We ran SevenNet-0 (machine-learned potential) on the cadmium mercury zinc sulfide CdHg3Zn4S8 [P3m1] (remark: without LO-TO splitting) and found that its highest phonon wavenumber at q = 0 (without LO–TO splitting) is 300 1/cm.
When the lanthanum uranium oxide La6UO12 [R-3] (+1% equibiaxial strain in (0001)) is calculated with r²SCAN, the volume per atom is 16.9 Å³ per atom. Experiment gives unstrained La6UO12 (R-3) a volume of 16.62 Å³/atom (diffraction).
We ran vdW-DF3-opt1 on the Hf-W-Mn compound HfWMn4 [P-3m1] and found that its density of states within about 0.4 eV of the Fermi energy is 1.348 states/eV per atom.
We ran M08-SO on AlIn5P5Sb [Pmm2] and found that its calculated E_g is 2.48 eV.